r2SCAN meta-GGA run on KRbSn2O3 (R-3m) finished: calculated band gap = 1.41 eV
PBE+D3(BJ) run on MoVS4 (P-6m2), ε_biax = -2.4% in the (0001) plane, all other strains zero finished: calculated band gap = 0.00 eV
r2SCAN meta-GGA run on InB5AsSb5 (Cm) finished: density = 5.997 g/cm³, mean distance to the nearest neighbour = 2.263 Å, lattice constant a = 16.73 Å, lattice constant b = 3.733 Å, lattice constant c = 7.773 Å, β of the conventional cell = 103.4 °
mBJ run on ordered YIn0.5Ga0.5O3 (P-6m2), pressure: 6 GPa finished: electron effective mass = 0.54 m_e
r2SCAN meta-GGA run on Bi2Mn2Al2O9 (Pbam) finished: magnetic moment = 0.00 μB/atom
DFT (PBEsol) run on Pt2NiPdGe2Si2 (Pm) finished: volume = 14.8 Å³/atom
rev-vdW-DF2 run on GaSBr (Pmmn) finished: lowest optical phonon at the zone centre (negative if imaginary) = -51.64 cm⁻¹
r2SCAN meta-GGA run on Ag2CoAl (P3m1), pressure: 2.5 GPa finished: density of states within about 0.2 eV of the Fermi level = 0.362 states/eV per atom, mean Fermi velocity = 6.281 10⁵ m/s, spin polarisation near the Fermi level = -8.00 %, largest spin moment on one atom = 1.551 μB
HSE06@PBE run on RbLiMgF4 (P4/mmm) finished: calculated smallest direct gap = 7.836 eV
DFT (PBEsol) run on Pt3Zn3Sn2 (P-6m2), under biaxial strain of +3% in the (0001) plane finished: energy relative to the unstrained cell = 11.85 meV/atom, mean in-plane stress, positive in tension = 3.043 GPa
HSE06@PBE run on CuAu-ordered GaP0.5As0.5 (P-4m2), under biaxial strain of -1.6% in the (001) plane finished: calculated band gap = 1.69 eV [expt.: unstrained GaP0.5As0.5 (alloy, F-43m): band gap 2.05 eV]
GW (G0W0 from PBEsol) run on Li2ZnGeO4 (C2/m) finished: calculated smallest direct gap = 5.163 eV
PBE+D3(BJ) run on BiAsN2F2 (C2/c), shear strain of +3% between the [001] and [010] directions (remark: doubtful: the k-points may have missed a band edge, or a crossing of bands) finished: hole mass (harmonic mean over directions) = 0.699 m_e
PET-MAD-S 1.6 (machine-learned potential) run on LiI (P63mc), -1.5% biaxial strain in the (0001) plane finished: volume = 32.2 Å³/atom [expt.: unstrained LiI (Fm-3m): volume 27.00 Å³/atom (diffraction)]
DFT (PBEsol) run on MoSSe, nanosheet, biaxially strained in plane by +1% (remark: doubtful) finished: hole mass (harmonic mean over directions) = 4.646 m_e
r2SCAN+rVV10 run on Sn3GeSe4 (Pm), +1% biaxial strain in the (001) plane, other dimensions held finished: calculated smallest direct gap = 1.210 eV